DFT results

In the lab, GaInCu2Te4 (alloy, I-42d) shows a band gap of 1.27 eV (film, optical absorption). DFT (r2SCAN) gives GaInCu2Te4 [I-42m] a calculated Eg of 0.3 eV. DFT (PBEsol) predicts that BiYOS2 [Ima2] (remark: doubtful: the cell and its end members may not have kept one structure) has an energy relative to the composition-weighted average of Bi2OS2 and Y2OS2 in their Ibam forms of 0.413 meV/atom. DFT (r2SCAN) gives delafossite CuScO2 [R-3m] (uniaxial strain ∥ [0001]: -3.6%) an average Poisson strain of 1.416 %. LAK gives Cu3Au-type Mn3Ge (uniaxial strain ∥ [001]: +1.2%) (remark: doubtful) a strain energy of 0.172 meV/atom and a uniaxial stress (+ tensile, − compressive) of 0.402 GPa.